Computed values

1. SiGe5 in #119: r2SCAN a 3.986 angstrom, cell parameter along the c axis 16.85 angstrom, volumetric mass density 4.855 g cm⁻³, average nearest-neighbor distance 2.431 angstrom, smallest separation between two non-hydrogen atoms 2.414 angstrom
2. Ni3Ga2Sn2 in C2/m: PBE a 12.12 angstrom, lattice parameter b 3.947 angstrom, cell parameter along the c axis 5.184 angstrom, volumetric mass density 7.861 g cm⁻³, average nearest-neighbor distance 2.476 angstrom, conventional-cell β 109.6 degrees
3. WMoS2Te2 in Cm: r2SCAN+D3(BJ) a 14.00 angstrom, lattice parameter b 3.360 angstrom, cell parameter along the c axis 5.776 angstrom, volumetric mass density 7.472 g cm⁻³, average nearest-neighbor distance 2.502 angstrom, conventional-cell β 101.5 degrees
4. WReS2Te2 in #6: PBE+D3(BJ) a 5.622 angstrom, lattice parameter b 3.267 angstrom, cell parameter along the c axis 6.960 angstrom, volumetric mass density 9.089 g cm⁻³, average nearest-neighbor distance 2.489 angstrom, conventional-cell β 99.82 degrees
5. Na3BiO4 in P2/c, Zr substituting for Bi, 1 in 4: r2SCAN a 5.807 angstrom, lattice parameter b 6.690 angstrom, cell parameter along the c axis 5.658 angstrom, average distance from the dopant site to its 6 nearest neighbors 2.119 angstrom, ΔV_atom/V_atom -0.012 %
6. YRu3AlSi in #187, Lu_Y, 1 in every 6 substituted: PBEsol a 5.470 angstrom, cell parameter along the c axis 3.727 angstrom, average distance from the dopant site to its 20 nearest neighbors 3.291 angstrom, ΔV_atom/V_atom -0.242 %
7. Sc3Al2N5 in #12, Y_Sc (site 2 of 2), 1 in every 9 substituted: PBEsol a 10.16 angstrom, lattice parameter b 3.065 angstrom, cell parameter along the c axis 7.546 angstrom, average distance from the dopant site to its 6 nearest neighbors 2.286 angstrom, ΔV_atom/V_atom 2.186 %
8. ThCr2Si2-type Ba122: PBEsol a 3.917 angstrom, cell parameter along the c axis 12.38 angstrom [experimental value: a = 3.962, c = 13.017 Å (ThCr2Si2 type, 298 K)]
9. Ti4Si3Ge in #10, Ta_Ti (site 1 of 2), 25% Ta-doped: PBEsol a 4.421 angstrom, lattice parameter b 3.576 angstrom, cell parameter along the c axis 7.512 angstrom, average distance from the dopant site to its 12 nearest neighbors 2.789 angstrom, ΔV_atom/V_atom 1.991 %
10. Rb2CdCl4 in I4/mmm: PBEsol a 5.194 angstrom, cell parameter along the c axis 16.01 angstrom [experimental value: a = 5.195, c = 16.13 Å (single crystal, 295 K, single-crystal X-ray diffraction)]
11. BaEuSi4 in #164: PBE a 4.038 angstrom, cell parameter along the c axis 9.825 angstrom
12. ScHf3 in #194: PBE a 6.447 angstrom, cell parameter along the c axis 5.052 angstrom, volumetric mass density 10.60 g cm⁻³, average nearest-neighbor distance 3.137 angstrom, shortest interatomic distance 3.137 angstrom
13. Ge3BrI5 in #156, In_Ge (site 2 of 3), 8.33% In-doped: r2SCAN+rVV10 a 4.202 angstrom, cell parameter along the c axis 20.49 angstrom, average distance from the dopant site to its 6 nearest neighbors 3.084 angstrom, ΔV_atom/V_atom 0.715 %
14. gallium arsenide, P_As, 1 in every 16 substituted: PBE a 5.731 angstrom, average distance from the dopant site to its 4 nearest neighbors 2.412 angstrom, ΔV_atom/V_atom -0.816 %
15. CsAgCl2 in P4/nmm: PBEsol a 4.966 angstrom, cell parameter along the c axis 9.733 angstrom, volumetric mass density 4.312 g cm⁻³, average nearest-neighbor distance 2.757 angstrom, average distance from Ag to its 5 nearest neighbors 2.631 angstrom
16. selenium in #152, -0.8% biaxial strain in the (0001) plane: PBE a 4.029 angstrom, cell parameter along the c axis 5.283 angstrom [experimental value: unstrained Se (trigonal chain structure, P3121): a = 4.368, c = 4.958 Å (x-ray diffraction)]
17. Be3CS in #156, Cl_S, (0001) biaxial strain ε∥ = -1.2% (ordered-cell indexing), 16.7% Cl: PBE+D3(BJ) a 3.085 angstrom
18. indium antimonide in #59: LDA a 5.814 angstrom, lattice parameter b 5.838 angstrom, cell parameter along the c axis 3.111 angstrom, volumetric mass density 7.441 g cm⁻³, average nearest-neighbor distance 3.002 angstrom, shortest interatomic distance 3.002 angstrom [experimental value: InSb (F-43m): density = 5.78 g/cm³ (300 K)]
19. Ti4AlN5 in R-3m, O substituting for N (site 1 of 3), 20% O: PBE a 2.981 angstrom, cell parameter along the c axis 36.98 angstrom, average distance from the dopant site to its 6 nearest neighbors 2.217 angstrom, ΔV_atom/V_atom 0.955 %
20. TaWCo4 in #187, Fe_Co (site 3 of 3), 12.5% Fe-doped: PBEsol a 4.666 angstrom, cell parameter along the c axis 7.587 angstrom, average distance from the dopant site to its 6 nearest neighbors 2.328 angstrom, ΔV_atom/V_atom 0.302 %
21. FeCo4Ni3 in #115: PBEsol a 3.497 angstrom, cell parameter along the c axis 6.847 angstrom
22. SnSi4C3Ge2 in #8, B_Si (site 4 of 4), 1 in every 12 substituted: PBEsol a 5.938 angstrom, lattice parameter b 3.429 angstrom, cell parameter along the c axis 14.67 angstrom, mean nearest-neighbor distance dNN of the dopant site 1.640 angstrom, ΔV_atom/V_atom -2.424 %
23. Ga2AlAs3 in #44, Zn_Ga, 1 in every 10 substituted: PBEsol a 4.012 angstrom, lattice parameter b 12.05 angstrom, cell parameter along the c axis 5.692 angstrom, average distance from the dopant site to its 4 nearest neighbors 2.430 angstrom, ΔV_atom/V_atom -0.352 %
24. W3S4Se2 in #156: PBE+D3(BJ) a 3.197 angstrom, cell parameter along the c axis 18.46 angstrom